First-principles data

At the r²SCAN level, Mo₂O₉Zn₃ (space group P2₁/m) shows a lattice constant a of 7.765 Å, a lattice constant b of 7.114 Å, a lattice constant c of 8.377 Å and a β of the conventional cell of 117.4 °. Measurements on it find a = 7.757, b = 7.132, c = 8.37 Å (diffraction, on the paper's own axes). According to r²SCAN, a zirconium-for-niobium substitution in Cr3Si-type Nb₃Sb (1/24 substitution) has a lattice constant a of 5.291 Å, a mean distance from the doped site to its 14 nearest neighbours of 3.094 Å and a change in volume per atom of 0.757 %. According to r²SCAN, Al substituting for Ge (site 1 of 11) in Sn2Ge11Si3 (space group Pm) (2.27% Al) has a lattice constant a of 7.047 Å, a lattice constant b of 4.050 Å, a lattice constant c of 13.48 Å, a mean distance from the doped site to its 4 nearest neighbours of 2.492 Å and a change in volume per atom of -0.091 %. According to PBEsol, a slab cut parallel to the (101) plane of LaRu₂Sb₂ (film thickness ~8 Å, plane indexed on the ordered lattice) has a lattice constant a of 4.404 Å, a lattice constant b of 11.90 Å, a mean distance to the nearest neighbour of 2.608 Å and a height between the outermost atoms of 7.463 Å. At the HSE06 level, Cd₂S₂SeZn (space group Cm) shows a lattice constant a of 21.43 Å, a lattice constant b of 4.095 Å and a lattice constant c of 7.142 Å. According to r²SCAN, GeSi₅ (space group P2) has a lattice constant a of 5.477 Å, a lattice constant b of 5.477 Å and a lattice constant c of 8.656 Å. According to r²SCAN, Ga₅LaPd (space group P4/mmm) has a lattice constant a of 4.442 Å and a lattice constant c of 7.035 Å. At the r²SCAN+D3(BJ) level, a selenium-for-tellurium substitution in CdI2-type HfTe₂ (1/18 substitution) shows a lattice constant a of 3.961 Å, a lattice constant c of 6.754 Å, a mean distance from the doped site to its 3 nearest neighbours of 2.671 Å and a change in volume per atom of -0.743 %.